Computed values

compound & space group & case & expt. & functional & result \\
\hline
CuHg2BSe4 & I-4 & (110) surface & - & r²SCAN+rVV10 & surface formation energy 0.44 J/m^2 \\
orthorhombic SnPbS$_{2}$ & Pmc2$_{1}$ & - & - & HSE06+D3 & formation energy per atom -0.57 eV atom⁻¹ \\
hexagonal MoS$_{2}$ & P6$_{3}$/mmc & - & volume = 17.73 Å³/atom (diffraction) & DFT (r2SCAN) & cell volume per atom 19.0 Å³/atom \\
tetragonal Ti$_{8}$N$_{5}$ & P-4m2 & - & - & RPBE & H adsorption energy (RPBE) -0.649 eV \\
tetragonal In$_{3}$AuZr$_{4}$ & P4/mmm & - & - & DFT (r2SCAN) & formation energy per atom -0.47 eV atom⁻¹ \\
(111) monoclinic Ru$_{2}$La$_{5}$ surface & C2/c & - & - & DFT (r2SCAN) & work function φ 2.52 eV \\
orthorhombic Pd$_{2}$Mo & Immm & - & - & DFT (r2SCAN) & formation energy per atom -0.08 eV atom⁻¹ \\
Na2AsS3 & C2/m & - & - & hybrid DFT (HSE06) & net magnetization 0.00 μB per atom \\